Within HSE06@PBE, monoclinic ZrO2 is found to have a calculated min. direct gap of 5.686 eV. Experiment gives it a smallest direct gap of 5.3 eV (monoclinic, electron energy loss spectroscopy).
Within DFT (r2SCAN), LaAu (space group Cmcm) is found to have a lattice parameter along the a axis of 3.988 angstrom, a b-axis length of 11.54 angstrom, a unit cell dimension c of 4.819 angstrom, a calculated density of 10.06 g/cm³, an average distance from each atom to its closest neighbor of 3.158 angstrom and a smallest first-neighbour distance of lanthanum of 3.175 angstrom. In the lab, it shows a = 3.95, b = 11.2, c = 4.78 Å (on the paper's own axes).
TiMoCN (space group Cm) ((001) biaxial strain, ε = -3.6%) was studied in SevenNet-0 (machine-learned potential), where its atomic volume equals 11 Å³ per atom.
Within HSE06@PBE, LiInW2O8 (space group C2/c) is found to have a calculated min. direct gap of 5.010 eV.
Within PBE+D3(BJ), ZnS (space group P3m1) (remark: doubtful: it includes the strain energy of another functional's geometry) is found to have an E_f of -0.9 eV per atom. Experimentally, ZnS (zinc blende, F-43m) has a formation enthalpy of -49.2 kcal/mol (298 K).
Within DFT (PBEsol), In2AsSb (space group Cm) is found to have an electronic DOS in a window of about ±0.2 eV centered on the Fermi energy of 0.415 states/eV per atom.
Within PET-OMAD-S (machine-learned potential), GaAlNP (space group R3m) is found to have an elastic stiffness constant C44 of 49.51 GPa, a Hill-averaged Poisson ratio of 0.287, a Vickers hardness (empirical model) of 8.668 GPa, an isotropic aggregate VP of 7.007 km/s, a polycrystalline shear wave velocity of 3.827 km/s and a θD^el of 515.2 K.
V3W4N7 (space group P3m1) (+1.6% uniaxial strain along [0001]) was studied in DFT (r2SCAN), where its electronic DOS in a window of about ±0.4 eV centered on the Fermi energy equals 0.426 states/eV per atom, its strain energy per atom equals 5.462 meV/atom and its uniaxial stress σ (positive in tension) equals 11.53 GPa.
Within DFT (PBEsol), 19H-SiC (space group P3m1) (-0.5% biaxial strain in the (10-10) plane) is found to have a calculated min. direct gap of 2.967 eV. Experimentally, unstrained SiC (3C, F-43m) has a smallest direct gap of 6.0 eV (298 K).
A sheet of SnS2 (+4% uniaxial strain along a shortest lattice vector, other dimensions held) was studied in DFT (PBE), where its softest optical mode frequency at q = 0 (negative if unstable) equals 169.7 cm^-1.
Ti4N4SO (space group Cm) was studied in SevenNet-0+D3(BJ) (machine-learned potential), where its E_f equals -1.5 eV per atom.
Within DFT (PBEsol), CdCoO2 (space group P-4m2) (+1% strain along [110], no Poisson relaxation) is found to have a total magnetic moment per atom of 0.0 μ_B/atom.
Within DFT-LDA, MgZn2O3 (space group C2/m) (-0.8% strain applied along the [100] axis) is found to have an atomic volume of 9 Å³ per atom.
L21 MnFe2Si (+2% strain applied along the [111] axis) was studied in DFT (PBEsol), where its atomic volume equals 11 Å³ per atom. Experimentally, unstrained MnFe2Si (Fm-3m) has a volume of 10.92 Å³/atom (diffraction).
Within PET-OMat-S (machine-learned potential), Sr2HfTiO6 (space group I4/m) (under biaxial strain of +3.6% in the (001) plane, other dimensions fixed) is found to have a strain energy per atom of 34.27 meV/atom and a mean biaxial stress (tension positive) of 10.79 GPa.
Within DFT (PBEsol), rock-salt NaCl (space group Fm-3m) is found to have a static k value of 6. Experiment gives NaCl (Fm-3m) a static permittivity of 5.62 (rock-salt).
Fe2AsBr (space group P-6m2) was studied in SevenNet-l3i5 (machine-learned potential), where its E_f equals 0.0 eV per atom.
Within SevenNet-0 (machine-learned potential), TiNiCd (space group P-62m) (remark: doubtful: it relaxed to a cell whose proportions differ from the given one's by over 8%) is found to have an elastic stiffness constant C11 of 131.2 GPa, an elastic stiffness constant C12 of 146.1 GPa, an elastic stiffness constant C13 of 113.0 GPa, an elastic stiffness constant C33 of 124.2 GPa and an elastic stiffness constant C44 of 38.42 GPa.
BiPd (space group Cmc21) (+1% strain applied along the [100] axis) was studied in DFT (PBE), where its largest Bi–ligand distance in the first coordination shell equals 3.284 angstrom and its ⟨ε⊥⟩ equals -0.437 %.
WSnTe4 (space group P3m1) (P = 4.5 GPa) was studied in rev-vdW-DF2, where its atomic volume equals 26 Å³ per atom.
SiO2 (space group I4/mmm) (-3% strain applied along the [100] axis) was studied in Vashishta (force field), where its strain energy per atom equals 2.122 meV/atom and its uniaxial stress σ (positive in tension) equals -1.020 GPa.
Mn6SnGe (space group P4/mmm) (+1.5% strain applied along the [100] axis) was studied in DFT (PBE) (remark: not the ground state), where its unit cell dimension c equals 3.540 angstrom, its calculated density equals 8.121 g/cm³, its average distance from each atom to its closest neighbor equals 2.593 angstrom, its smallest first-neighbour distance of tin equals 2.695 angstrom, its largest Sn–ligand distance in the first coordination shell equals 2.761 angstrom and its ⟨ε⊥⟩ equals -0.503 %.
Within WC, tetragonal LaC2 (space group I4/mmm) (remark: without LO-TO splitting) is found to have a highest-frequency Γ mode without LO–TO splitting of 1638 cm^-1.
GaAlSe3 (space group C2/m) ((001) biaxial strain, ε = -1%) was studied in DFT (PBE), where its lattice parameter along the a axis equals 16.28 angstrom, its b-axis length equals 3.819 angstrom, its unit cell dimension c equals 7.499 angstrom, its calculated density equals 4.870 g/cm³, its average distance from each atom to its closest neighbor equals 2.464 angstrom and its smallest first-neighbour distance of aluminum equals 2.529 angstrom.